{"compound": "Sb2InSn", "space_group": "Cmmm", "method": "PBEsol", "calculated bandgap energy [eV]": 0.0}
{"compound": "CuAg6Sb2", "space_group": "P-62m", "method": "PBEsol", "calculated bandgap energy [eV]": 0.0}
{"compound": "NbRu2Al3", "space_group": "P4/mmm", "system": "+3.38% shear strain between [001] and [100]", "method": "PBEsol", "calculated bandgap energy [eV]": 0.0}
{"compound": "SiBi4Te7", "space_group": "P-3m1", "system": "at 2 GPa", "method": "HSE06", "calculated bandgap energy [eV]": 0.7}
{"compound": "BSb", "space_group": "P42/mnm", "system": "+3.6% shear strain between [110] and [001]", "method": "r2SCAN+D3(BJ)", "calculated bandgap energy [eV]": 0.7}
{"compound": "In2B4PSb5", "space_group": "P3m1", "method": "HSEsol", "calculated bandgap energy [eV]": 0.0}
{"compound": "ordered HgSe0.125Te0.875", "space_group": "Pmm2", "method": "HISS", "calculated bandgap energy [eV]": 0.2}
{"compound": "Mg5Cd", "space_group": "Amm2", "system": "on the lattice of Mg5In", "method": "HSEsol", "calculated bandgap energy [eV]": 0.0}
{"compound": "Ba2HfO4", "space_group": "I4/mmm", "method": "rSCAN", "calculated bandgap energy [eV]": 3.8}
{"compound": "Ba2SiTeSe3", "space_group": "P21/m", "method": "GLLB-SC", "calculated bandgap energy [eV]": 3.5}
{"compound": "Sr2Zn2As3", "space_group": "C2/m", "system": "-2.4% biaxial strain in the (001) plane", "method": "LDA", "calculated bandgap energy [eV]": 0.0}
{"compound": "Ba2Mg6Si2Ge", "space_group": "Ima2", "method": "HSE06", "calculated bandgap energy [eV]": 0.0}
{"compound": "Ti5NbNi6", "space_group": "Immm", "method": "HSE06", "calculated bandgap energy [eV]": 0.0}
{"compound": "Na2ZnSnSe4", "space_group": "I-42m", "system": "I-42m order with 100% unlike pairs", "method": "HSE06", "calculated bandgap energy [eV]": 2.4}
{"compound": "Ti2SnS3Se3", "space_group": "P3m1", "method": "LDA", "calculated bandgap energy [eV]": 0.0}
{"compound": "layered perovskite K2SrTa2O7", "method": "DD-RSH-CAM", "calculated bandgap energy [eV]": 5.2, "measured": "optical gap 3.8 eV (roughly, at an unstated temperature, by diffuse reflectance, on a powder)"}
{"compound": "Mo2C", "space_group": "Pbcn", "method": "LDA", "calculated bandgap energy [eV]": 0.0, "measured": "band gap 0 eV (a metal, no gap)"}
{"compound": "cubic ReO3", "method": "HSE06", "calculated bandgap energy [eV]": 0.0, "measured": "band gap 0 eV (metallic, no gap)"}
{"compound": "Sc2CI2", "space_group": "P-3m1", "method": "r2SCAN+rVV10", "calculated bandgap energy [eV]": 0.3}
{"compound": "CaAsS3", "space_group": "R-3", "method": "HSE06+D3(BJ)", "calculated bandgap energy [eV]": 3.1}
{"compound": "Ti2Co3NiAl10", "space_group": "Amm2", "system": "-1.6% uniaxial strain along [010]", "method": "HSE06", "calculated bandgap energy [eV]": 0.0}
{"compound": "PbS", "space_group": "I4/mmm", "method": "rev-vdW-DF2", "calculated bandgap energy [eV]": 0.4, "measured": "PbS (Fm-3m): band gap 0.41 eV (powder, diffuse reflectance)"}
{"compound": "Mn3Cu3Se8", "space_group": "R-3m", "system": "spins parallel", "method": "WC", "calculated bandgap energy [eV]": 0.0}
{"compound": "HfNi6Ge6", "space_group": "P6/mmm", "system": "+1.5% biaxial strain in the (0001) plane", "method": "GAM", "calculated bandgap energy [eV]": 0.0}
{"compound": "wurtzite-stannite Cu2ZnGeS4", "space_group": "Pmn21", "system": "-1.6% uniaxial strain along [010]", "method": "HSEsol", "calculated bandgap energy [eV]": 1.7, "measured": "unstrained Cu2ZnGeS4 (wurtz-stannite, Pmn21): band gap 2.07 eV (indirect, E parallel to a, extrapolated to 0 K, polarised optical absorption)"}
{"compound": "CdTiTeO6", "space_group": "P-31c", "method": "TM", "calculated bandgap energy [eV]": 2.5}
{"compound": "TiIr2Ga", "space_group": "I4/mmm", "system": "-3% uniaxial strain along [001]", "method": "HSE06", "calculated bandgap energy [eV]": 0.0}
{"compound": "ScSeS", "space_group": "P-1", "method": "HSE06", "calculated bandgap energy [eV]": 2.0}
{"compound": "Rh5Au", "space_group": "P4/mmm", "method": "PBEsol+DMFT", "calculated bandgap energy [eV]": 0.0}
{"compound": "Pt2Si3", "space_group": "P63/mmc", "method": "LDA", "calculated bandgap energy [eV]": 0.0}
{"compound": "LiZnIn2", "space_group": "R-3m", "method": "HSE06", "calculated bandgap energy [eV]": 0.0}
{"compound": "FeS", "space_group": "P-6m2", "method": "PBEsol+SOC", "remark": "not the ground state", "calculated bandgap energy [eV]": 0.0, "measured": "FeS (hexagonal troilite, P-62c): band gap 0.04 eV"}